| Formula | Symmetry | System | Functional | Result | measured |
|---|---|---|---|---|---|
| zinc-blende InP | F-43m | - | PBEsol | V/N 25.4 Å³/atom | volume = 25.03 Å³/atom (diffraction) |
| PdNi | R-3m | (11-20) surface plane, 5.4 Å film | PBEsol | average DOS within approximately ±0.2 eV of the Fermi level 1.841 states/eV per atom; spin polarisation in the vicinity of the Fermi level -84.37 %; largest local magnetic moment (spin contribution) 0.937 μB | - |
| LaFe4P12 | Im-3 | Al substituting for Fe, 25% Al | revPBE | average DOS within approximately ±0.4 eV of the Fermi level 0.180 states/eV per atom | - |
| GeSSe | P2_1/m | sheet, 1 layer | PBE+D3(BJ) | E_vac − E_CBM 5.63 eV | - |